At the r2SCAN+rVV10 level, Cd3Zn2Cl10 in R-3m shows an E_f of -1.31 eV atom⁻¹. According to r2SCAN, Na4SiO4 in #88 has an E_f of -2.15 eV atom⁻¹. As measured, Na4SiO4 (P-1) has a formation enthalpy of -2100 kJ/mol, or -2.42 eV/atom (298 K, Kubaschewski's thermochemical tables). According to r2SCAN, cubic BaBiO3 in #225 has an E_f of -1.97 eV atom⁻¹. At the r2SCAN+rVV10 level, NaCaScBr6 in #43 shows an E_f of -2.02 eV atom⁻¹. At the r2SCAN+rVV10 level, Pd3H4 in Fm-3m shows an E_f of 0.03 eV atom⁻¹. According to r2SCAN+rVV10, TlBrCl in #80 has an E_f of -0.87 eV atom⁻¹. According to rev-vdW-DF2, Ac2BiI2 in #164 has an E_f of -1.28 eV atom⁻¹. According to r2SCAN, BaHgF4 in R-3m has an E_f of -2.85 eV atom⁻¹. According to r2SCAN, La3Mg2Sb3O14 in #166 has an E_f of -2.68 eV atom⁻¹. At the r2SCAN+rVV10 level, Mn2OF2 in #164 shows an E_f of -2.44 eV atom⁻¹. According to PBEsol, Pb3ZnGe5O14 in C2 has an E_f of -1.56 eV atom⁻¹. According to r2SCAN+rVV10, LiCuO2 in Cmme has an E_f of -1.27 eV atom⁻¹.